## Sc7Ni3 (P63mc)
r2SCAN meta-GGA results
magnetic moment per atom: 0.3 Bohr magnetons per atom

## Se3SrZr (Pnma)
r2SCAN+rVV10 results
D_calc: 5.36 g/cm³
energy above the lowest-energy combination of other phases: 0 meV per atom
cohesive energy: 5.10 eV per atom

## Rh2O3(II)-type Ga2O3
HSE06 hybrid DFT results
volume: 9 Å³/atom
lab value: Ga2O3 (C2/m): volume 10.44 Å³/atom (273 K, diffraction)

## post-perovskite CaO3Pt
r2SCAN meta-GGA results
modulus of rigidity (G): 81 GPa
Young's modulus of elasticity: 209 GPa

## Cd8Mg8OSe12Te3(201) surface (C2)
r2SCAN meta-GGA results
surface energy per unit area: 0.4 J/m2

## AlCuPt3(151) surface (Cmcm)
r2SCAN meta-GGA results
surface energy per unit area: 1.7 J/m2

## Cd2GeN4Si (I-4)
r2SCAN meta-GGA results
modulus of rigidity (G): 84 GPa
Young's modulus of elasticity: 218 GPa

## stannite-type CdCu2SnTe4
r2SCAN+rVV10 results
Debye average elastic wave velocity (vm): 2.03 km s⁻¹
longitudinal sound velocity along the fastest direction: 3.83 km s⁻¹
speed of the slowest acoustic mode in its slowest direction: 1.43 km s⁻¹
characteristic acoustic impedance of the polycrystalline material: 21.9 MRayl
minimum lattice thermal conductivity at 300 K (Cahill model): 0.41 W/(m K)

## sodalite-type Al6Ca4O13
HSEsol results
calculated minimum direct band gap: 5.57 eV
D_calc: 2.64 g/cm³
energy above the lowest-energy combination of other phases: 61 meV per atom
lab value: density 2.5 g/cm³ (sodalite type, single crystal, directly measured density)

## RuSe32Te7(010) surface (P1)
r2SCAN+rVV10 results
remark: perhaps lowered by a distortion
surface energy per unit area: 0.2 J/m2

## SrZr7SbO16 (P1)
r2SCAN0 results
magnetic moment per atom: 0.0 Bohr magnetons per atom

## CaLu2S4 (Pnma)
r2SCAN meta-GGA results
magnetic moment per atom: 0.0 Bohr magnetons per atom

## Al2Mo3Nb3(01-12) surface (R32)
r2SCAN meta-GGA results
workfunction: 4.4 eV

## N8Y3Zr5 (R-3m)
r2SCAN meta-GGA results
D_calc: 6.74 g/cm³
energy above the lowest-energy combination of other phases: 15 meV per atom
cohesive energy: 6.89 eV per atom
D(EF): 0.23 per eV per atom

## hexagonal GaO3Y (P63cm)
r2SCAN+rVV10 results
volume: 12 Å³/atom

## BiHfKO6Sr (F-43m)
HSE06 hybrid DFT results
calculated minimum direct band gap: 3.47 eV
D_calc: 7.21 g/cm³
energy above the lowest-energy combination of other phases: 33 meV per atom

## Ti2RhAl (I4/mmm)
r2SCAN meta-GGA results
D_calc: 6.11 g/cm³
energy above the lowest-energy combination of other phases: 145 meV per atom
cohesive energy: 5.19 eV per atom
D(EF): 0.74 per eV per atom

## IrSb(20-21) surface (P63/mmc)
DFT (PBEsol) results
surface energy per unit area: 1.1 J/m2

## CaCu6Ga6 (Immm)
r2SCAN meta-GGA results
E_f: -0.2 eV per atom

## Mg3O8V2 (Cmce), chromium atom occupying a vanadium lattice site (Cr_V)
the study of a defect (r2SCAN, along one configuration coordinate) results
FWHM of the defect emission band at 300 K: 0.72 eV
defect Huang-Rhys factor S: 12.1

## calcite-type BInO3, ion: Li, by: interstitial, directions: 1
r2SCAN (on a learned potential's structures, which DFT didn't relax again where its forces were small, with any size correction from that potential's own relaxations) results
lithium interstitial migration energy along the most favorable pathway: 0.953 eV

## Se4SnZr (P2/m)
HSE06 hybrid DFT results
calculated Eg: 0.2 eV

## Al2C2NTi5 (R-3m)
r2SCAN meta-GGA results
modulus of rigidity (G): 132 GPa
Young's modulus of elasticity: 313 GPa

## InNaTe2 (Ibam)
r2SCAN+rVV10 results
E_f: -0.7 eV per atom

## InLiO6Si2 clinopyroxene
r2SCAN meta-GGA results
B0: 113 GPa

## O4SnZr (P2/c)
r2SCAN meta-GGA results
magnetic moment per atom: 0.0 Bohr magnetons per atom

## CaFeLaO6Sb (P1)
r2SCAN+U results
volume: 13 Å³/atom

## In2PSb(102) surface (I-42d)
r2SCAN+rVV10 results
surface energy per unit area: 0.7 J/m2

## Sr2SmNbO6 (P21/c)
r2SCAN meta-GGA results
D_calc: 5.88 g/cm³
energy above the lowest-energy combination of other phases: -10 meV per atom

## Cu3LaY (Cmcm)
r2SCAN meta-GGA results
surface energy weighted by Wulff facet area fractions: 0.91 J/m2
fraction of the Wulff shape covered by the predominant {hkl} family: 37 %
equilibrium crystal shape (ECS) flatness: 1.59
elongation ratio of the Wulff shape: 1.1
equilibrium morphology sphericity: 0.88
E_form (5 nm NP): -0.026 eV per atom

## Fe3Mg4O48P16Pb (P-1)
r2SCAN+U results
remark: the magnetic order is undecided
largest local moment: 3.51 μ_B
saturation magnetisation μ_0M_s: 0.05 T
energy by which FM order is favored over the best competing order: -1 meV per magnetic atom

## MoZn7 (Fm-3m), interstitial phosphorus (P_i)
r2SCAN meta-GGA results
remark: sensitive to the k-mesh, with the framework broken
P–host binding energy for a single guest atom: -1.23 eV